Mg14ZnIn (space group No. 38) / PBE / density of states N(E) averaged over approximately EF ± 0.4 eV: 0.379 states/eV per atom
Ni7Si4 (space group No. 187), (0001) in-plane biaxial strain of +1.5% / SCAN / density of states N(E) averaged over approximately EF ± 0.4 eV: 0.478 states/eV per atom
Hf2Si4C3Ge3 (space group No. 156) / optB88-vdW / density of states N(E) averaged over approximately EF ± 0.4 eV: 0.288 states/eV per atom
Ta2MoC3 (space group No. 12), -1.5% uniaxial strain parallel to [001] / r2SCAN / density of states N(E) averaged over approximately EF ± 0.4 eV: 0.382 states/eV per atom / energy difference ΔE with respect to the unstrained lattice: 3.679 meV per atom / axial stress under uniaxial loading (tensile positive): -7.386 GPa
Sc (space group No. 191) / WC / density of states N(E) averaged over approximately EF ± 0.4 eV: 1.776 states/eV per atom
Mn2Co21B6 (space group No. 225) / PBE / density of states N(E) averaged over approximately EF ± 0.4 eV: 1.174 states/eV per atom / DOS spin polarization near EF: -32.34 % / maximum local spin moment: 2.802 Bohr magnetons
HfZr2N3 (space group No. 63) / r2SCAN (remark: doubtful) / density of states N(E) averaged over approximately EF ± 0.4 eV: 0.300 states/eV per atom
Hf3Ti4N7 (space group No. 166), (0001) in-plane biaxial strain of +1.6% / r2SCAN / density of states N(E) averaged over approximately EF ± 0.4 eV: 0.377 states/eV per atom / energy difference ΔE with respect to the unstrained lattice: 8.022 meV per atom / mean in-plane stress (negative in compression): 7.877 GPa
Ta3CP2 (space group No. 38) / PBEsol / density of states N(E) averaged over approximately EF ± 0.4 eV: 0.386 states/eV per atom
TaW3S8 (space group Cm) / LDA (remark: doubtful) / density of states N(E) averaged over approximately EF ± 0.4 eV: 0.222 states/eV per atom
Ca3LaTaAl3O12 (space group No. 38), at the lattice parameters of Sr3LaTaAl3O12 / r2SCAN / density of states N(E) averaged over approximately EF ± 0.4 eV: 0.244 states/eV per atom
ordered Zr0.25Ti0.75Si2 (space group No. 38), -0.8% uniaxial strain parallel to [010] / r2SCAN / density of states N(E) averaged over approximately EF ± 0.4 eV: 0.259 states/eV per atom / energy difference ΔE with respect to the unstrained lattice: 0.746 meV per atom / axial stress under uniaxial loading (tensile positive): -1.882 GPa
ZrNbMoN3 (space group No. 11) / PBE / density of states N(E) averaged over approximately EF ± 0.4 eV: 0.210 states/eV per atom
MgCuO2 (space group P4mm), on the lattice of MgSnO2 / revTPSS (remark: doubtful) / density of states N(E) averaged over approximately EF ± 0.4 eV: 0.322 states/eV per atom
AuCuSn2 (space group No. 148) / PW91 / density of states N(E) averaged over approximately EF ± 0.4 eV: 0.351 states/eV per atom
L12 Fe3Ga (space group No. 221), ferromagnetic / LDA / density of states N(E) averaged over approximately EF ± 0.4 eV: 0.757 states/eV per atom / DOS spin polarization near EF: -15.63 % / maximum local spin moment: 2.222 Bohr magnetons [expt.: Fe3Ga (Fm-3m): ordered moment = 2.5 μB (for Fe)]